Within HSE06 hybrid DFT, a 2D form of TiS2 is found to have a calculated band gap of 0.81 eV.

AlBSb2 (R3m, no. 160) was studied in SCAN, where its volume per atom equals 23.7 Å³ per atom.

ScLuO3 (P3m1) was studied in SevenNet-0 (machine-learned potential), where its second-order elastic constant C11 equals 258.6 GPa, its second-order elastic constant C12 equals 169.1 GPa, its second-order elastic constant C13 equals 114.7 GPa, its second-order elastic constant C33 equals 168.9 GPa and its second-order elastic constant C44 equals 73.39 GPa.

HfZrCrN3 (P3m1, no. 156) was studied in HSE06 hybrid DFT, where its calculated band gap equals 0.00 eV.

Within MACE-MPA-0 (machine-learned potential), MgZn4SnO6 (P3m1, no. 156) is found to have a volume per atom of 13.3 Å³ per atom.

monoclinic NaOH (uniaxially strained by -2% along [100]) was studied in HSE06@PBE, where its calculated band gap equals 4.58 eV.

Within PET-OMat-S (machine-learned potential), CoNi4Si10 (Immm, no. 71) ((010)-plane biaxial strain: +2%) is found to have a volume per atom of 13.3 Å³ per atom.

Within DFT (PBE), WNbRh3Al7 (P312) is found to have a calculated density of 7.024 g/cm3, an average nearest-neighbor distance of 2.666 Å, a cell parameter a of 4.957 Å, a c-axis length of 8.604 Å and an average distance from the Nb site to its 12 nearest neighbors of 2.828 Å.

CoAl4 (I4/m, no. 87) (uniaxially strained by +0.8% along [001]) was studied in DFT (PBEsol), where its D(E) averaged from about 0.2 eV below to about 0.2 eV above EF equals 0.474 states/eV per atom, its ΔE vs. the undeformed cell equals 0.413 meV atom⁻¹ and its uniaxial stress σ (positive in tension) equals 1.185 GPa.

Within DFT (PBE), cubic perovskite KMnF3 is found to have a net spin moment of 0.00 Bohr magnetons per atom.

HfVTi2O8 (Cmmm, no. 65) was studied in TPSS (remark: doubtful), where its D(E) averaged from about 0.4 eV below to about 0.4 eV above EF equals 0.295 states/eV per atom.

Within r2SCAN meta-GGA, Mn4Ta2O9 (P-3c1, no. 165) is found to have a net spin moment of 0.00 Bohr magnetons per atom.

Within MACE-MPA-0 (machine-learned potential), GdGa3B3 (R3m, no. 160) is found to have a volume per atom of 17.3 Å³ per atom.

Fe2P-type Pd2Si ((0001)-plane biaxial strain: -2%) was studied in DFT (PBEsol), where its D(E) averaged from about 0.2 eV below to about 0.2 eV above EF equals 0.211 states/eV per atom.

Pt4GeHf (P-6m2) was studied in DFT (PBEsol), where its E_f equals -0.59 eV atom⁻¹.

Within DFT (PBE), Ta (Im-3m, no. 229) is found to have a D(E) averaged from about 0.2 eV below to about 0.2 eV above EF of 1.354 states/eV per atom and an average Fermi velocity of 5.860 10⁵ m/s.

Measurements on Ca (Fm-3m) find a volume of 43.34 Å³/atom (diffraction). Within DFT (PBEsol), α-Ca is found to have a volume per atom of 39.5 Å³ per atom.

PdNiIn3 (P3m1, no. 156) (+1.5% [11-20] uniaxial strain, lateral dimensions fixed) was studied in DFT (PBEsol), where its calculated band gap equals 0.00 eV.

Experimentally, Cu2O (Pn-3m) has a band gap of 2.17 eV (cuprite). Within GW (G0W0@PBE), Cu2O (Pn-3m) (remark: doubtful: the result may have an error that comes from the set-up or the analysis) is found to have a calculated band gap of 1.09 eV.

Pb2TiSnO6 (Pmm2, no. 25) (shear strain of +2.25% between the [100] and [001] directions) was studied in DFT (PBEsol) (remark: doubtful), where its electron band mass equals 0.68 mₑ.

TiHf3C3N (R3m, no. 160) ((0001)-plane biaxial strain: +1%) was studied in DFT (PBEsol), where its cell parameter a equals 3.228 Å, its c-axis length equals 31.01 Å, its calculated density equals 11.27 g/cm3, its average nearest-neighbor distance equals 2.246 Å, its distance from nitrogen to the closest atom in its first coordination shell equals 2.253 Å and its maximum distance from N to its first-shell neighbors equals 2.265 Å.

Within PET-OMAD-S (machine-learned potential), cubic Cs3Sb (Fm-3m, no. 225) (remark: without LO-TO splitting) is found to have a highest Γ-point phonon frequency of 73 cm-1.

A 2D form of MoReS4 was studied in LDA (VWN), where its D(E) averaged from about 0.2 eV below to about 0.2 eV above EF equals 0.555 states/eV per atom.

CoAg2Cu (P2/m) was studied in revPBE, where its D(E) averaged from about 0.2 eV below to about 0.2 eV above EF equals 0.866 states/eV per atom, its average Fermi velocity equals 3.101 10⁵ m/s, its spin polarization near the Fermi level equals -68.52 % and its highest spin magnetic moment among all atomic sites equals 1.673 μ_B.

Sn2GeTe3 (P-3m1, no. 164) ((11-20)-plane biaxial strain: -1%) was studied in r2SCAN meta-GGA, where its volume per atom equals 30.1 Å³ per atom.

Pb2ZrTiO6 (Pmm2, no. 25) (10 GPa) was studied in DFT (PBEsol), where its volume per atom equals 12.6 Å³ per atom.

Within GW (G0W0@PBE), ScAlO3 (Cm, no. 8) is found to have a calculated band gap of 6.65 eV.

Ca3Ag3PAs2 (P-6, no. 174) was studied in DFT (PBEsol) (remark: doubtful), where its Voigt–Reuss–Hill shear modulus equals 44.11 GPa, its E_Hill equals 110.2 GPa, its second-order elastic constant C11 equals 127.0 GPa, its second-order elastic constant C12 equals 40.57 GPa, its second-order elastic constant C13 equals 48.22 GPa and its second-order elastic constant C33 equals 129.5 GPa.

RuIr2VO8 (Cmm2, no. 35) was studied in revPBE, where its net spin moment equals 0.06 Bohr magnetons per atom.

VCrB7C (Pm) was studied in DFT (PBEsol), where its cell parameter a equals 4.722 Å, its lattice parameter b equals 2.820 Å, its c-axis length equals 5.455 Å, its calculated density equals 4.358 g/cm3, its average nearest-neighbor distance equals 1.789 Å and its β (conventional cell) equals 90.60 deg.

Within optB86b-vdW, TlGaBi2 (P4/mmm, no. 123) is found to have a calculated band gap of 0.00 eV.

Within DFT (PBEsol), Ge2BiTaO6 (Amm2, no. 38) is found to have a calculated band gap of 2.10 eV.